Experimentally, NbSi2 (P6422) has a volume of 14.60 Å³/atom (diffraction).
Q: What does PBE give for C40 NbSi2 [P6422]?
A: The volume per atom is 14.8 Å³/atom.

In the lab, unstrained AlN (P63mc) shows a volume of 10.43 Å³/atom (diffraction).
Q: What does MEAM (force field) give for 2H-aluminium nitride (+1% strain applied along the [11-20] axis)?
A: The volume per atom is 10.5 Å³/atom.

Task: estimate the PBEsol result for Cu2In3Sn [Amm2] (at 3 GPa).
Answer: volume per atom 19.4 Å³/atom

Q: What does PBE+D3(BJ) give for trigonal Cd4 Hg2 S1 Se5 [P3m1] ((11-20)-plane biaxial strain: -0.8%)?
A: The volume per atom is 28.2 Å³/atom.

Experimentally, Se (P21/c) at ambient pressure has a volume of 29.25 Å³/atom (150 K, diffraction).
Q: What does LDA give for monoclinic elemental selenium (Se) [C2/m] (under 1.5 GPa)?
A: The volume per atom is 21.8 Å³/atom.

In experiments on SnO (Cmc21) at ambient pressure, the volume is 19.88 Å³/atom (diffraction).
Q: What does PBE+D3(BJ) give for orthorhombic tin(II) oxide (SnO) [Cmc21] (under 6 GPa)?
A: The volume per atom is 15.5 Å³/atom.

Q: What does rSCAN give for trigonal ordered PbZnSe0.5S0.5Te [P3m1] (remark: doubtful: the cell isn't fully relaxed)?
A: The volume per atom is 33.0 Å³/atom.

Q: What does PBE give for MgZnPI [P3m1] (at 4 GPa)?
A: The volume per atom is 26.1 Å³/atom.